Computed values

## RuB in P6_3/mmc, #194
DFT-r2SCAN results
density of states within about 0.2 eV of the Fermi level: 0.741 states/eV per atom
mean Fermi velocity: 4.014 10⁵ m/s
Drude plasma energy (mean over directions): 6.321 eV
Drude plasma energy (in the basal plane): 5.430 eV
Drude plasma energy (along c): 7.802 eV
resistivity times mean free path, ρλ (mean over directions): 6.132 10⁻¹⁶ Ω m²

## RbCdSb in P6_3/mmc, #194
MACE-MPA-0+D3(BJ) (machine-learned potential) results
volume: 36 Å³ per atom

## ordered Mg0.5Zn0.5Se in Pmn2_1, #31
DFT-r2SCAN results
energy of formation: -1.1 eV per atom

## Ba2Mg2As2O in I4/mmm
DFT (LDA) results
remark: doubtful: it includes the strain energy of another functional's geometry
energy of formation: -1.6 eV per atom

## Rb2NaRhI4Br2 in C2/m, #12, at 4 gigapascals
HISS results
theoretical smallest direct gap: 2.482 eV

## BaSiClF5 in I4mm
AM05 results
remark: doubtful: the cell and its end members may not have kept one structure
energy of mixing from BaSiF6 and BaSiCl6 in the Fm-3m structure: -8.025 meV/atom

## Ti2Ge in P-62m, #189
vdW-DF-cx results
remark: doubtful: it includes the strain energy of another functional's geometry
energy of formation: -0.7 eV per atom

## InGaAl4P6 in P3m1, #156, biaxially strained by -1% in the (0001) plane
revPBE0 results
theoretical smallest direct gap: 3.202 eV

## ordered In0.5Al0.5P in P-4m2, #115, biaxially strained by +0.5% in the (110) plane
DFT-r2SCAN results
energy relative to the unstrained cell: 0.398 meV/atom
mean in-plane stress, positive in tension: 0.567 GPa

## 2H delafossite YCuO2, +3.6% [11-20]/[1-100] shear strain
TM results
theoretical band gap: 2.6 eV
observed: unstrained YCuO2 (phase not stated): optical gap = 3.5 eV

## NbIrCo4 in F-43m, #216
DFT-PBEsol results
density of states within about 0.2 eV of the Fermi level: 1.592 states/eV per atom
spin polarisation near the Fermi level: -57.30 %
shear modulus (Hill average): 108.9 GPa
Young's modulus (Hill average): 285.0 GPa
elastic constant C11: 391.0 GPa
elastic constant C12: 177.5 GPa

## Rb2TeS2 in Cmc2_1, #36, biaxially strained by +2% in the (001) plane
DFT-PBEsol results
remark: without LO-TO splitting
top optical phonon: 315 cm⁻¹

## NaLiH4O2BrI in Pm, #6
HSE06+BSE results
binding energy of the lowest direct exciton: 0.527 eV
energy of the lowest bright exciton: 4.407 eV
refractive index at 589 nm with excitons: 1.871

## wurtzite AlN
DFT-r2SCAN results
volume: 10 Å³ per atom
observed: volume = 10.43 Å³/atom (diffraction)

## CoInO4 in P2_1/c, #14
SevenNet-l3i5 (machine-learned potential) results
lowest optical phonon at the zone centre (negative if imaginary): 68.06 cm⁻¹

## ordered Sn0.6Si0.2Ge0.2 in R3m, #160
DFT-PBEsol results
highest zone-centre vibration of the computed cell: 351.7 cm⁻¹
energy of mixing from Sn3Ge2 and Sn3Si2 in the R3m structure: 2.894 meV/atom